Crystal	Space group	System	Theory	Result	experiment
LiLu<sub>2</sub>RuO<sub>6</sub> (lithium lutetium ruthenium oxide)	P2<sub>1</sub>/c	-1.6% uniaxial strain along [010]	HISS	maximum site-projected spin moment 1.927 Bohr magnetons; E<sub>strained</sub> − E<sub>unstrained</sub> 1.573 meV/atom; σ<sub>uniaxial</sub> (tensile > 0) -2.896 GPa	-
PtS<sub>2</sub>Se<sub>2</sub>Zr	P3m1	-	r²SCAN-L	calculated direct band gap 1.084 eV	-
Cs<sub>2</sub>Te (cesium telluride)	Fm-3m	-	AM05	calculated bandgap 2.0 eV	Cs2Te (Pnma): band gap 3.3 eV
CSiY<sub>3</sub>	Pm-3m	-	MACE-MPA-0 (machine-learned potential)	v<sub>L</sub> (polycrystal) 6.066 km s⁻¹; transverse sound velocity v<sub>t</sub> of the polycrystalline aggregate 3.558 km s⁻¹; θ<sub>D</sub> from the mean sound velocity 418.3 K	-
Ag<sub>2</sub>CdSiTe<sub>4</sub>	I-42m	-	SCAN+rVV10	orientationally averaged effective hole mass (harmonic average) 0.157 mₑ	-
CsInS<sub>2</sub> (cesium indium sulfide)	R-3m	-	HSE	calculated bandgap 2.8 eV	-
C<sub>2</sub>FeN<sub>2</sub>S<sub>2</sub>	P-1	-	HSE	calculated bandgap 2.6 eV	C2FeN2S2 (C2/m): band gap 3.2 eV (powder, diffuse reflectance)
Heusler Co2FeSn	Fm-3m	-	GGA-PBEsol	bulk modulus K 180 GPa	-